First-principles data

Al₄NPAs₂ in P4̄m2 | GGA-PBEsol | volume: 18.3 Å^3/atom
Pd₄AuLu in F4̄3m | GGA-PBEsol | volume: 16.6 Å^3/atom
Zr₃PtS₆Se₂ in R3̄m, uniaxially strained by -1.6% along [0001] | GFN1-xTB (tight binding) | volume: 22.5 Å^3/atom
WC-type molybdenum mononitride in P6̄m2 | GGA-PBEsol | volume: 9.9 Å^3/atom [measured: MoN (P63mc): volume = 10.01 Å³/atom (diffraction)]